Calculated properties

Q: What does DFT (PBE) give for NaOH (Pbcm) ((010)-plane biaxial strain: +0.75%)?
A: The electron effective mass is 0.43 m_e.

Q: What does DFT (PBE) give for Fe3Li3Se4 (Cm) (remark: not the ground state; doubtful: it includes the strain energy of another functional's geometry)?
A: The enthalpy of formation is -0.48 eV per atom.

Q: What does DFT-LDA give for ordered Cd0.5Zn0.5 (P-6m2)?
A: The density of electronic states g(E) within roughly 0.2 eV on either side of the Fermi level is 0.235 states/eV per atom, the mean magnitude of the group velocity on the Fermi surface is 12.92 10⁵ m/s, the G_VRH is 14.81 GPa, the aggregate Young's modulus Y (VRH) is 41.13 GPa, the elastic constant C11 is 125.7 GPa and the elastic constant C12 is 75.13 GPa.

Q: What does vdW-DF-cx give for Li5TaO5 (C2/m) (ε_[100] = +1.5%, uniaxial)?
A: The cell volume per atom is 10.1 Å³ per atom.

Q: What does DFT (PBE) give for ScGa2AlN4 (P3m1) (under biaxial strain of +3.6% in the (0001) plane, other dimensions fixed)?
A: The hole eff. mass (directional harmonic avg.) is 2.248 m_e, the E(ε) − E(0) is 35.29 meV atom⁻¹ and the mean in-plane stress σ_∥ (positive = tensile) is 12.03 GPa.

Q: What does r2SCAN meta-GGA give for a freestanding sheet of ordered ReS0.5Se1.5 (remark: doubtful: the cells may differ in a second way, such as a distortion that only some of them made, so their differences needn't come from the stated change)?
A: The density of electronic states g(E) within roughly 0.2 eV on either side of the Fermi level is 0.263 states/eV per atom and the mean 2D Young's modulus is 108.8 N/m.

Q: What does SCAN give for Ba2LaFe3O9 (P-3m1) (pressurized to 10 GPa)?
A: The magnetic moment is 0.75 μB/atom.

Q: What does PET-OMat-S (machine-learned potential) give for Zr2SbSi3 (C2/m) (remark: without LO-TO splitting)?
A: The top zone-centre optical mode is 378 cm^-1.

Q: What does TPSS give for InGa2AlP4 (Cm) (remark: doubtful)?
A: The electron effective mass is 0.23 m_e.

Q: What does DFT (PBEsol) give for B2NSb (R3m)?
A: The cell volume per atom is 11.9 Å³ per atom.

Task: estimate the r2SCAN meta-GGA result for TiCrP (P-62m) (pressurized to 5 GPa).
Answer: unit-cell edge length a 6.338 angstrom, lattice parameter c 3.202 angstrom, density ρ 5.851 g/cm^3, mean distance to the closest neighbouring atom 2.379 angstrom, minimum distance from P to its nearest neighbors 2.273 angstrom and longest P–X distance (X = first-shell neighbor) 2.506 angstrom
Experiment gives TiCrP (P-62m) at ambient pressure a = 6.4, c = 3.29 Å (diffraction).

Task: estimate the DFT (PBEsol) result for ordered W0.5Mo0.5Co3 (P-6m2) (pressurized to 20 GPa).
Answer: density of electronic states g(E) within roughly 0.2 eV on either side of the Fermi level 0.995 states/eV per atom, max. atomic spin moment m_s 0.000 μB and near-E_F spin polarization 1.73 %

Task: estimate the PW91 result for KScNb2O6 (Amm2).
Answer: density of electronic states g(E) within roughly 0.2 eV on either side of the Fermi level 0.327 states/eV per atom

Task: estimate the DFT (PBEsol) result for SnWO5 (I4mm) (remark: doubtful).
Answer: hole eff. mass (directional harmonic avg.) 1.510 m_e

Task: estimate the DFT (PBEsol) result for Pb2ZrSnO6 (Amm2) ((100)-plane biaxial strain: -0.75%).
Answer: longest O–X distance (X = first-shell neighbor) 2.157 angstrom and perpendicular strain ε_⊥ along the (100) normal 0.533 %

Q: What does PET-OMat-S (machine-learned potential) give for CuAl2 (P-3m1) (remark: without LO-TO splitting)?
A: The top zone-centre optical mode is 340 cm^-1.